Simulation summary

At the DFT-PBEsol level, fergusonite lanthanum niobate shows a V/N of 13.5 A^3/atom. As measured, it has a volume of 13.95 Å³/atom (diffraction).

According to revTPSS, rock salt yttrium monosulfide has a density of states N(E) averaged over approximately E_F ± 0.4 eV of 0.428 states/eV per atom.

According to DFT-PBEsol, aluminum (at 12 GPa) has a density of states N(E) averaged over approximately E_F ± 0.2 eV of 0.356 states/eV per atom, a mean Fermi speed of 14.57 10⁵ m/s, a modulus of rigidity (Hill average) of 58.22 GPa, a polycrystalline Young's modulus (Hill) of 152.4 GPa, a C11 of 195.9 GPa and a C12 of 101.5 GPa. Experiment gives Al (Fm-3m) at ambient pressure a shear modulus of 25 GPa, a Young's modulus of 70.3 GPa (isotropic) and a C12 of 62.2 GPa (single crystal, 293 K, isothermal). Experiment gives Al (fcc, Fm-3m) at ambient pressure a C11 of 108.2 GPa (single crystal, 298 K).

At the PET-OMAD-S (machine-learned potential) level, InB3P4 (space group P-4m2) shows a C44 of 80.73 GPa, a Poisson's ratio ν_H in the Hill approximation of 0.256, a H_V (empirical estimate) of 11.09 GPa, a speed of sound (longitudinal, polycrystalline) of 7.529 km s⁻¹, a speed of sound (shear waves, polycrystal) of 4.314 km s⁻¹ and an elastic-constant Debye temperature T_D of 588.4 K.

According to DFT-PBEsol, Zn2STe (space group R3m) has a V/N of 23.4 A^3/atom.

At the DFT-PBEsol level, Al4Sb3As (space group R3m) shows a lowest zone-center optical phonon frequency (negative if imaginary) of 41.49 1/cm, a direction-averaged lattice contribution to the thermal conductivity at 300 K of 26.09 W/m-K, a basal-plane (⊥ c) lattice thermal conductivity at T = 300 K of 28.04 W/m-K and a mean phonon thermal conductivity κ_ph at 300 K, excluding phonon-isotope scattering of 26.52 W/m-K.

At the PET-OMat-S (machine-learned potential) level, Pd2BaAs2 (space group Fmmm) shows a V/N of 21.6 A^3/atom.

According to DFT (LDA), ZnMgLi2As2 (space group P-4m2) has a V/N of 17.5 A^3/atom.

At the DFT-PBEsol level, NiHf2 (space group I4/mcm) shows a V/N of 17.3 A^3/atom. Experimentally, NiHf2 (I4/mcm) has a volume of 17.95 Å³/atom (diffraction).

According to HSE03, PdTiGe (space group F-43m) has a calculated minimum vertical band gap of 1.885 eV.

At the DFT-PBEsol level, GaAlP2 (space group P3m1) shows a lowest zone-center optical phonon frequency (negative if imaginary) of 85.78 1/cm, a direction-averaged lattice contribution to the thermal conductivity at 300 K of 49.07 W/m-K, a basal-plane (⊥ c) lattice thermal conductivity at T = 300 K of 52.77 W/m-K, a lattice contribution to the c-axis thermal conductivity at 300 K of 41.66 W/m-K and a mean phonon thermal conductivity κ_ph at 300 K, excluding phonon-isotope scattering of 50.17 W/m-K.

At the DFT-PBEsol level, body-centered cubic metallic lithium shows a V/N of 20.1 A^3/atom. Experiment gives it a volume of 21.63 Å³/atom (293 K, diffraction).